| Crystal | Space group | Case | measured | Theory | Remark | Result |
|---|---|---|---|---|---|---|
| (010) AuCuSn2 surface | No. 44 | 15.7 Å slab | - | PBE | doubtful: it includes the strain energy of another functional's geometry | surface energy γ 0.87 J/m^2 |
| 1T-TiSe2 | - | - | volume 21.60 Å³/atom (diffraction) | optB88-vdW | - | V/N 22.6 Å^3/atom |
| MoSTe | - | Se-on-S substitution in a sheet, 1/12 substitution | - | HSE06 | - | calculated largest eigenvalue gap in the neighborhood of the Fermi level 1.580 eV; calculated energy gap between occupied and unoccupied states 1.580 eV |
| TiSnSSe3 | No. 6 | sheet, 1 layer thick | - | PBE | - | density of states within about 0.2 eV of the Fermi energy 0.206 states/eV per atom |
| Sc2YN3 | P-3m1 | (10-10) surface, 8.5 Å film | - | PBE | - | density of states within about 0.2 eV of the Fermi energy 0.378 states/eV per atom |
| Cs2PbO3 | No. 36 | Sb-on-Pb substitution, 1/6 substitution | - | vdW-DF2 | doubtful | net spin magnetic moment per cell 0.443 μ_B; largest local spin magnetic moment μ_spin 0.060 μ_B |
| CaSi2 | - | (11-20) film, about 8 Å thick, with Ba for the outermost Ca | - | r2SCAN | - | density of states within about 0.2 eV of the Fermi energy 0.311 states/eV per atom |
| TiBr2Cl2 | No. 3 | - | - | PBE+D3(BJ) | doubtful | hole effective mass (harmonic mean over directions) 1.555 m₀ |
| (11-20) InGaAs2 surface | No. 156 | 10.4 Å slab | - | r²SCAN0 | - | electron affinity χ 3.47 eV |
| (100) ThCr2Si2-type CeIr2Si2 surface | - | 4.1 Å slab | - | PBEsol | - | surface energy γ 2.17 J/m^2 |
| (11-20) GaAlN2 surface | No. 156 | 7.9 Å slab | - | PBEsol+D3 | - | electron affinity χ 3.50 eV |
| SbBr3 | No. 12 | sheet, 1 layer thick | - | HSE06 | - | electron affinity χ 4.05 eV |
| IrPdGe | No. 129 | Ga-on-Ge substitution, 1/8 substitution | - | PET-OMat-S (machine-learned potential) | - | substitutional energy 0.22 eV |
| CdHgTe2 | No. 160 | - | - | PBEsol | - | lattice parameter along the a axis 4.604 Å; lattice parameter c 22.50 Å |
| zinc-blende CdTe | - | - | a = 6.482 Å (zinc blende), density 5.86 g/cm³ (cubic) | PBE | - | lattice parameter along the a axis 6.618 Å; density 5.500 g/cm^3; ⟨dNN⟩ 2.866 Å; average distance from Te to its 4 nearest neighbors 2.866 Å |
| HfZr2SnO8 | No. 111 | - | - | vdW-DF | - | V/N 11.8 Å^3/atom |
| (001) Ni3Al4 surface | No. 12 | 13.5 Å slab | - | RPBE | - | vacuum work function 4.01 eV |
| Ta2NbIr | No. 225 | neutral missing Ir atom, 32-atom supercell, referenced to the pure elements | - | PBEsol | - | energy of formation 4.75 eV |
| (111) cuprite Cu2O surface | - | 5.0 Å slab | bulk Cu2O (Pn-3m): band gap 2.2 eV (0 K) | vdW-DF-cx | - | calculated energy band gap 0.74 eV |
| LuScTa2O8 | No. 5 | neutral missing Ta atom (site 2 of 2), 24 atoms per supercell | - | PBE | - | net spin magnetic moment per cell 5 μ_B; largest local spin magnetic moment μ_spin 0.982 μ_B |
| MgCdTeSe | I212121 | - | - | PBE+D3 | - | electron effective mass 0.12 m₀ |
| SiGeO4 | Cmmm | - | - | HSE06@PBE | - | calculated largest eigenvalue gap in the neighborhood of the Fermi level 4.635 eV; calculated energy gap between occupied and unoccupied states 4.635 eV |
| Mg2SnZrO6 | I4/m | - | - | PBEsol | - | V/N 12.1 Å^3/atom |
| (010) AgAlSSe surface | No. 9 | 4.1 Å slab | - | PBE | - | VBM depth below vacuum 6.29 eV |